First-principles data

formula	space group	case	theory	remark	result	measured
Mo3SnS8	No. 187	-	r²SCAN+D3(BJ)	-	lattice constant a 3.274 Å; lattice constant c 24.49 Å	-
Sc2InN3	No. 71	S substituting for N (site 1 of 2), 1 in 15	DFT-PBEsol	-	lattice constant a 3.248 Å; lattice constant b 4.592 Å; lattice constant c 9.712 Å; mean distance from the doped site to its 6 nearest neighbours 2.480 Å; change in volume per atom 3.475 %	-
Ga3AlN4	P-43m	Sn substituting for Ga, 8.33% Sn	DFT-PBEsol	-	lattice constant a 4.509 Å; mean distance from the doped site to its 4 nearest neighbours 2.093 Å; change in volume per atom 2.891 %	-
Ta2NbN3	No. 143	Hf substituting for Nb (3-fold site), 1 in 6	DFT-PBEsol	-	lattice constant a 5.190 Å; lattice constant c 5.800 Å; mean distance from the doped site to its 3 nearest neighbours 2.082 Å; change in volume per atom 0.346 %	-
D019 ZrNi3	-	Hf substituting for Zr, 16.7% Hf	DFT-r2SCAN	-	lattice constant a 5.260 Å; lattice constant c 4.268 Å; mean distance from the doped site to its 12 nearest neighbours 2.649 Å; change in volume per atom -0.320 %	-
ZrTiO4	No. 12	-	DFT-PBE	-	lattice constant a 11.07 Å; lattice constant b 3.964 Å; lattice constant c 7.740 Å; density 4.235 g/cm³; mean distance to the nearest neighbour 1.957 Å; β of the conventional cell 110.4 °	ZrTiO4 (orthorhombic, Pbcn): density = 5.15 g/cm³ (theoretical density from unit cell)
TiMo3N4	P-6m2	Mn substituting for Mo (site 2 of 2), 1 in 12	DFT-PBEsol	-	lattice constant a 2.824 Å; lattice constant c 11.17 Å; mean distance from the doped site to its 6 nearest neighbours 2.166 Å; change in volume per atom -0.726 %	-
Co3NiSi4	R3	-	DFT-r2SCAN	-	lattice constant a 6.211 Å; lattice constant c 7.642 Å	-
MnSeO3	No. 62	-	DFT-r2SCAN	not the ground state	lattice constant a 6.090 Å; lattice constant b 7.845 Å; lattice constant c 5.152 Å; density 4.909 g/cm³; mean distance to the nearest neighbour 1.815 Å; shortest distance between two atoms 1.725 Å	a = 6.094, b = 7.865, c = 5.143 Å (diffraction, on the paper's own axes)
Sn5Ge2Si5	No. 25	Ga substituting for Si (site 4 of 5), 1 in 10	DFT-PBEsol	-	lattice constant a 4.167 Å; lattice constant b 4.178 Å; lattice constant c 18.05 Å; mean distance from the doped site to its 4 nearest neighbours 2.530 Å; change in volume per atom 0.482 %	-
SiSn	Pmma	Sb substituting for Si, 25% Sb	DFT-PBEsol	-	lattice constant a 4.595 Å; lattice constant b 4.264 Å; lattice constant c 5.879 Å; mean distance from the doped site to its 4 nearest neighbours 2.780 Å; change in volume per atom 8.023 %	-
Ni2Cu3	C2/m	-	DFT-PBE	-	lattice constant a 7.946 Å; lattice constant b 3.583 Å; lattice constant c 5.627 Å; density 8.979 g/cm³; mean distance to the nearest neighbour 2.511 Å; β of the conventional cell 134.7 °	-
γ-LiAlO2	-	-	DFT-PBEsol	-	lattice constant a 5.176 Å; lattice constant c 6.264 Å; density 2.609 g/cm³; mean distance to the nearest neighbour 1.808 Å; shortest distance between two atoms 1.764 Å	a = 5.181, c = 6.309 Å (γ-NaAlO2 type), density = 2.56 g/cm³ (γ-NaAlO2 type)
Pd3Ni3GeSi2	No. 143	Zn substituting for Si (next to 3 Ni and 6 Pd), 1 in 6	DFT-PBE	-	lattice constant a 6.246 Å; lattice constant c 3.522 Å; mean distance from the doped site to its 9 nearest neighbours 2.556 Å; change in volume per atom 0.794 %	-
SnGe2Si3N8	No. 6	-	DFT-PBE	-	lattice constant a 7.858 Å; lattice constant b 3.068 Å; lattice constant c 7.995 Å	-
NbSe2	No. 194	-	PBE+D3(BJ)	-	lattice constant a 3.422 Å; lattice constant c 24.29 Å; density 6.762 g/cm³; mean distance to the nearest neighbour 2.594 Å; mean spacing of the layers 6.073 Å	a = 3.44, c = 25.24 Å (4H, phase reported at Nb excess x 0.05-0.17); NbSe2 (hexagonal, high-temperature form): density = 6.46 g/cm³